Simulation summary

Q: What does r2SCAN+rVV10 give for P63/mmc TaS2(0001) on Fm-3m La(111)?
A: The work of separation (WoS) is 2.71 J/m^2, the shortest interatomic distance across the interface is 2.80 Å and the work function of TaS₂ minus that of La is 2.68 eV.

Q: What does r2SCAN+rVV10 with HSE06 band edges give for the tetragonal MgF₂ (101)/orthorhombic LaGaO₃ (110) heterointerface, fit 3?
A: The valence-band offset (MgF₂ minus LaGaO₃) is -2.24 eV and the conduction-band offset (MgF₂ minus LaGaO₃) is 1.88 eV.

Task: estimate the r2SCAN+rVV10 result for the TiO₂ (112) [I4₁/amd]/orthorhombic AlGaN₂ (100) [wurtzite (11-20)] interface.
Answer: work of separation (WoS) 2.88 J/m^2, shortest interatomic distance across the interface 1.75 Å and interface dipole 1.10 eV

Q: What does r²SCAN give for beta-MoB₂?
A: The V/N is 9.1 Å³ per atom.
When MoB2 (P6/mmm) is measured, the volume is 8.14 Å³/atom (diffraction).